Calculated properties

| crystal | space group | system | experimental value | method | remark | result |
|---|---|---|---|---|---|---|
| Ba₄SrPbCa₂Se₆S₂ | P1 | - | - | r²SCAN | - | E_f -2.14 eV atom⁻¹ |
| NaC | Immm | - | volume = 18.05 Å³/atom (diffraction) | SevenNet-0 (machine-learned potential) | - | mean atomic volume 18.1 Å³/atom |
| Sc₂CuGa₂(010) | C2/m | 8.2 Å thick film | - | PBEsol | - | E_vac − E_F 4.00 eV |
| Cs2BeO2 | C2/m | (010) surface, 8.8 Å film | - | MACE-MPA-0 (machine-learned potential) | - | γ_surf 0.17 J/m2 |
| WMoTe4 | - | Cr substituting for W in a sheet, 1 in 6 | - | PET-OMat-S (machine-learned potential) | - | substitution energy -0.07 eV |
| Zr₄PtCu | - | (100)-oriented film, film thickness ~10 Å | - | PBEsol | - | cell parameter a 5.182 Å; unit-cell edge length b 6.637 Å; mean nearest-neighbour distance 2.700 Å; vertical distance between the top and bottom atoms 8.182 Å |
| Zr₄Cu₃ | I4/mmm | - | - | EAM (force field) | - | lowest q = 0 optical phonon frequency ν_opt (minus sign if imaginary) 64.04 1/cm |
| Ta3Si5C8 | Pm | - | - | HSE06 | - | D(E) averaged from about 0.4 eV below to about 0.4 eV above E_F 0.266 states/eV per atom |
| Ag₄Cu | - | (0001)-oriented film, around 11 Å thick, {111} surface in the parent cubic setting, substitutional Au on the outermost Ag sites | - | HSE06 | doubtful | E_vac − E_F 5.00 eV |
| Fe₅Al | P4/mmm | indium atom occupying an aluminum lattice site, 1 of 4 replaced | - | PBEsol | - | D(E) averaged from about 0.4 eV below to about 0.4 eV above E_F 1.135 states/eV per atom; spin polarization P close to the Fermi level 11.14 %; M_tot per cell 37.52 μ_B; maximum local spin moment 2.243 μ_B |
| Co2Sb3 | R-3c | (10-11) surface, 10.5 Å film | - | r2SCAN+rVV10 | - | γ_surf 1.45 J/m2 |
| MnFe₂Si | Fm-3m | - | - | r2SCAN+rVV10 | - | D(E) averaged from about 0.4 eV below to about 0.4 eV above E_F 0.729 states/eV per atom; spin polarization P close to the Fermi level 93.38 %; maximum local spin moment 2.832 μ_B |